Task: estimate the PBE+D3(BJ) result for rhombohedral Cd$_2$SbCl (R3m) (remark: doubtful).
Answer: mean Fermi velocity ⟨v$_F$⟩ 3.593 10⁵ m/s

Task: estimate the PBEsol result for cubic CdCoFeCr (F$\bar{4}$3m).
Answer: mean Fermi velocity ⟨v$_F$⟩ 1.250 10⁵ m/s and largest on-site spin moment 2.649 Bohr magnetons

Q: What does LDA give for trigonal Ge$_2$SiC (P3m1)?
A: The mean Fermi velocity ⟨v$_F$⟩ is 4.753 10⁵ m/s.

Q: What does r2SCAN give for CoAgZn2 (P4/mmm) (-1% biaxial strain in the (001) plane)?
A: The mean Fermi velocity ⟨v$_F$⟩ is 4.847 10⁵ m/s.

Q: What does r2SCAN+rVV10 give for trigonal MoZrN$_2$ (P$\bar{3}$m1) (+3% biaxial strain parallel to (11$\bar{2}$0), zero out-of-plane strain) (remark: doubtful)?
A: The mean Fermi velocity ⟨v$_F$⟩ is 3.329 10⁵ m/s.

Task: estimate the PBE result for orthorhombic ordered In$_{0.75}$Ga$_{0.25}$ (Cmmm) (under biaxial strain of -1.5% in the (100) plane) (remark: doubtful).
Answer: mean Fermi velocity ⟨v$_F$⟩ 11.54 10⁵ m/s

Q: What does rVV10 give for rhombohedral AlGaNSb (R3m) (remark: doubtful)?
A: The mean Fermi velocity ⟨v$_F$⟩ is 8.957 10⁵ m/s.

Task: estimate the PBE result for orthorhombic CuAl (Pmmn) (remark: doubtful).
Answer: mean Fermi velocity ⟨v$_F$⟩ 7.985 10⁵ m/s

Task: estimate the revTPSS result for tetragonal VTaN$_2$ (P4/mmm) (remark: doubtful).
Answer: mean Fermi velocity ⟨v$_F$⟩ 5.208 10⁵ m/s

Q: What does PBE give for orthorhombic BaSi (Cmcm) (under biaxial strain of +3% in the (001) plane) (remark: doubtful)?
A: The mean Fermi velocity ⟨v$_F$⟩ is 3.069 10⁵ m/s.

When AlFe3 (DO3, Fm-3m) at ambient pressure is measured, the ordered moment is 2.18 μB (for Fe, 300 K, Fe_II site, spin moment, corrected to perfect atomic order).
Q: What does r2SCAN give for cubic AlFe$_3$ (Fm$\bar{3}$m) (external pressure of 10 GPa)?
A: The mean Fermi velocity ⟨v$_F$⟩ is 3.088 10⁵ m/s and the largest on-site spin moment is 2.498 Bohr magnetons.

Q: What does PBE give for rhombohedral AuPd (R$\bar{3}$m) (+1% biaxial strain parallel to (0001), zero out-of-plane strain)?
A: The mean Fermi velocity ⟨v$_F$⟩ is 4.964 10⁵ m/s.

Task: estimate the SCAN result for monoclinic AuSbS$_2$ (C2/m) (external pressure of 2 GPa) (remark: doubtful).
Answer: mean Fermi velocity ⟨v$_F$⟩ 9.182 10⁵ m/s

Q: What does PBE give for cubic In$_3$Na (Pm$\bar{3}$m) (remark: doubtful)?
A: The mean Fermi velocity ⟨v$_F$⟩ is 10.07 10⁵ m/s.

Task: estimate the SCAN result for trigonal Bi$_2$GaAu (P3m1) (remark: doubtful).
Answer: mean Fermi velocity ⟨v$_F$⟩ 6.385 10⁵ m/s

Q: What does PBEsol give for hexagonal ordered Sn$_{0.5}$Ge$_{0.5}$ (P6$_3$/mmc) (remark: doubtful)?
A: The mean Fermi velocity ⟨v$_F$⟩ is 9.600 10⁵ m/s.

Q: What does WC give for CsCl-type MnV (+5.4% [001]/[110] shear strain)?
A: The mean Fermi velocity ⟨v$_F$⟩ is 4.913 10⁵ m/s, the E$_{strain}$ is 10.58 meV per atom and the τ$_{shear}$ is 5.280 GPa.

Q: What does PBEsol+SOC give for cubic Cr$_3$Ge (Pm$\bar{3}$m) (under biaxial strain of -2.25% in the (111) plane)?
A: The mean Fermi velocity ⟨v$_F$⟩ is 2.325 10⁵ m/s.

Task: estimate the WC result for cubic Ag$_3$In (Fm$\bar{3}$m) (using the InSn$_3$ cell parameters) (remark: doubtful).
Answer: mean Fermi velocity ⟨v$_F$⟩ 10.04 10⁵ m/s

Q: What does SCAN give for trigonal In$_2$NAs (P3m1) (remark: doubtful)?
A: The mean Fermi velocity ⟨v$_F$⟩ is 3.879 10⁵ m/s.

Q: What does LDA give for SnPb3 (P3m1) (at 0.5 GPa)?
A: The mean Fermi velocity ⟨v$_F$⟩ is 4.401 10⁵ m/s.

Task: estimate the LDA result for cubic AgF (Fm$\bar{3}$m) (using the NaF cell parameters).
Answer: mean Fermi velocity ⟨v$_F$⟩ 2.380 10⁵ m/s

Q: What does PBEsol give for trigonal MoTiN$_2$ (P$\bar{3}$m1)?
A: The mean Fermi velocity ⟨v$_F$⟩ is 3.708 10⁵ m/s.

Q: What does PBE give for hexagonal ordered Hf$_{0.5}$Zr$_{0.5}$N (P$\bar{6}$m2) (remark: doubtful)?
A: The mean Fermi velocity ⟨v$_F$⟩ is 4.830 10⁵ m/s.

Q: What does PBEsol give for cubic In$_3$Lu (Pm$\bar{3}$m) (remark: doubtful)?
A: The mean Fermi velocity ⟨v$_F$⟩ is 7.275 10⁵ m/s.

When Ni (Fm-3m) at ambient pressure is measured, the ordered moment is 0.62 μB (for Ni, neutron scattering).
Task: estimate the LDA result for Ni (I4/mmm) (at 8 GPa).
Answer: mean Fermi velocity ⟨v$_F$⟩ 3.261 10⁵ m/s and largest on-site spin moment 0.590 Bohr magnetons

Q: What does PBEsol give for orthorhombic TiCaAsBr (Pmm2) (using the CaTiAsI cell parameters)?
A: The mean Fermi velocity ⟨v$_F$⟩ is 1.910 10⁵ m/s and the largest on-site spin moment is 1.278 Bohr magnetons.

Q: What does PBE give for hexagonal CrZrN$_2$ (P$\bar{6}$m2)?
A: The mean Fermi velocity ⟨v$_F$⟩ is 1.630 10⁵ m/s.

Q: What does PBEsol give for CsCl-type FeCo (remark: doubtful)?
A: The mean Fermi velocity ⟨v$_F$⟩ is 3.423 10⁵ m/s.

Task: estimate the PBEsol result for B2 WMo (Pm-3m) (remark: doubtful).
Answer: mean Fermi velocity ⟨v$_F$⟩ 5.948 10⁵ m/s

Task: estimate the PBE result for cubic Cu$_3$Mn (Pm$\bar{3}$m) (remark: not the ground state; doubtful).
Answer: mean Fermi velocity ⟨v$_F$⟩ 3.802 10⁵ m/s

Q: What does LDA give for hexagonal NiCu (P$\bar{6}$m2) (using the PdNi cell parameters)?
A: The mean Fermi velocity ⟨v$_F$⟩ is 2.779 10⁵ m/s and the largest on-site spin moment is 0.136 Bohr magnetons.